DFT results

DFT (PBEsol) gives ScBi2SbS6 (P1) (+2.4% [001] uniaxial strain) an E(ε) − E(0) of 2.097 meV atom⁻¹ and a σ_uniaxial (tensile > 0) of 1.112 GPa. LAK gives BaCuGe3 (I4mm) a calculated band-gap energy of 0.0 eV. optB88-vdW predicts that Sc2S (P63mc) has a calculated band-gap energy of 0.0 eV. HSE06 hybrid DFT gives Cu2CrS4 (I-42m) (at 2 GPa) a calculated band-gap energy of 1.2 eV. DFT-LDA predicts that CrSn2 (I4/mmm) has an atomic volume of 18 Å³/atom. In experiments on CrSn2 (Fddd), the volume is 19.60 Å³/atom (diffraction). r2SCAN meta-GGA gives Sr2Co6AlGa3 (P-6m2) an enthalpy of formation of -0.1 eV/atom. r2SCAN+rVV10 gives Mg3Zn2HgS6 (P3m1) a directional harmonic mean hole mass ⟨1/mh*⟩⁻¹ of 0.566 m_e. BEEF-vdW gives Pt3Pd (Pm-3m) an atomic volume of 16 Å³/atom. DFT (PBEsol) predicts that Cu2CdSnSeSTe2 (Cm) has a near-Fermi-level density of states (DOS, window half-width ≈ 0.2 eV) of 0.079 states/eV per atom. RS-DDH gives BaMg2P2O8 (P-3) a calculated direct gap Eg,dir of 8.864 eV. HSE06 hybrid DFT gives WAl2Cu (P4/mmm) (with the lattice vectors of WPt2Cu) (remark: doubtful) an average Fermi velocity of 7.491 10⁵ m/s. r2SCAN meta-GGA gives rhombohedral Al4C3 (R-3m) (+1.8% shear strain between [0001] and [11-20]) an E(ε) − E(0) of 1.346 meV atom⁻¹ and a shearing stress (τ) of 2.091 GPa. r2SCAN+D3(BJ) gives TeSe2 (R-3m) (+1% biaxial strain in the (0001) plane) an atomic volume of 28 Å³/atom. SevenNet-l3i5 (machine-learned potential) predicts that Cu2SnSiS4 (I-42m) has an enthalpy of formation of -0.4 eV/atom. PBE0-1/3+SOC gives ordered MgSe0.5Te0.5 (I-42d) (+1.2% biaxial strain parallel to (001)) a calculated direct gap Eg,dir of 4.141 eV. HSE06+BSE predicts that Xe (P6_3/mmc) (under 4.5 GPa pressure) has an index of refraction n at a wavelength of 589 nm accounting for electron-hole attraction of 1.903. Experiment gives Xe (solid, Fm-3m) at ambient pressure a refractive index of 1.49 (40 K).